r²SCAN predicts that K₆ZrTi₂O₉ in Cm has a calculated bandgap energy of 4.12 eV. r2SCAN+rVV10 predicts that SnF₂ in P4/nmm has a calculated bandgap energy of 3.56 eV. r2SCAN+rVV10 predicts that RbKSe in F4̄3m has a calculated bandgap energy of 2.27 eV. HSE gives AgAlSnSe4 in I-4 a calculated bandgap energy of 2.09 eV. Measurements on AgAlSnSe4 (tetragonal) find a band gap of 1.85 eV. r²SCAN predicts that Ca₃InH in Pm3̄m has a calculated bandgap energy of 0.00 eV. G0W0 with spin-orbit coupling gives Tl3ReO5 in I4mm a calculated bandgap energy of 3.09 eV. GGA-PBEsol gives Pd₂Al₃Ge₄ in I4/mmm a calculated bandgap energy of 0.00 eV. HSE predicts that Sb₃S₄Cl in P2₁/m has a calculated bandgap energy of 1.78 eV. HSE gives TlPbCl₃ in R3c a calculated bandgap energy of 4.22 eV. HSE06+D3 gives gamma-PdCl2 in P21/c a calculated bandgap energy of 2.12 eV. GGA-PBEsol gives A15 V₃Pt a calculated bandgap energy of 0.00 eV. When it is measured, the band gap is 0 eV (a metal, no gap). r2SCAN+rVV10 predicts that PaO2Br in Cmcm has a calculated bandgap energy of 2.62 eV. r²SCAN predicts that Li2BaSiS4 in I-42m has a calculated bandgap energy of 3.12 eV. HSE predicts that YBi₃O₆ in Pmn2₁ has a calculated bandgap energy of 3.21 eV. r²SCAN predicts that Na₂NiRuAs₂ in P4̄m2 has a calculated bandgap energy of 0.00 eV. r2SCAN+rVV10 gives PdTeSe in P3m1 a calculated bandgap energy of 0.00 eV.